Simulation summary

crystal & symmetry & system & method & remark & result & measured \\
\hline
titanium monosilicide (TiSi) & Cmmm & (100) face, slab thickness = 9.0 Å & GGA-PBEsol & - & work function Φ 3.92 eV & - \\
Sn2SSe & R-3m & (11-20) surface, 4.1 Å film & GGA-PBEsol & - & calculated electronic band gap 1.22 eV & - \\
CSi$_2$(110) surface & Imma & slab thickness = 5.1 Å & GGA-PBE & - & work function Φ 4.13 eV & - \\
V$_3$NbO$_8$ & C222 & - & PBE+U & - & DOS within ~0.4 eV of E$_F$ 0.157 states/eV per atom; spin polarization near E$_F$ 100 %; largest on-site spin moment 1.411 μ_B & - \\
FeNi(10$\bar{1}$0) surface & R$\bar{3}$m & slab thickness = 3.6 Å & DFT-LDA & - & DOS within ~0.2 eV of E$_F$ 1.214 states/eV per atom; spin polarization near E$_F$ -70.16 %; largest on-site spin moment 2.954 μ_B & - \\
anatase-type zirconia(001) surface & - & slab thickness = 13.5 Å & SCAN & - & calculated direct gap E$_g$,dir 3.700 eV & bulk ZrO2 (monoclinic, P21/c): smallest direct gap 5.3 eV (electron energy loss spectroscopy) \\
ilmenite-type magnesium metastannate(0001) surface & R$\bar{3}$ & slab thickness = 4.7 Å & PBE+D3(BJ) & doubtful: it includes the strain energy of another functional's geometry & surface energy γ 1.18 J/m2 & - \\
SnSi2C3 & P3m1 & neutral Sn vacancy, 24-atom cell, from the pure elements & GGA-PBE & - & defect formation energy 4.42 eV & - \\
rock-salt zirconium carbide(001) surface & - & slab thickness = 11.8 Å & RPBE & doubtful: it includes the strain energy of another functional's geometry & surface energy γ 1.40 J/m2 & ZrC (Fm-3m): mean surface energy 0.9 J/m² \\
TiSiC$_2$(11$\bar{2}$0) surface & P6$_3$mc & slab thickness = 8.0 Å & optB88-vdW & - & valence band maximum below the vacuum level 4.60 eV & - \\
γ-titanium aluminide(110) surface & P4/mmm & slab thickness = 10.0 Å & r2SCAN meta-GGA & - & work function Φ 4.10 eV & - \\
indium arsenide (InAs) & P3m1 & neutral In vacancy defect, (0001) biaxial strain ε = +2%, 36-atom cell, In-rich limit & GGA-PBEsol & doubtful & defect formation energy 3.49 eV & - \\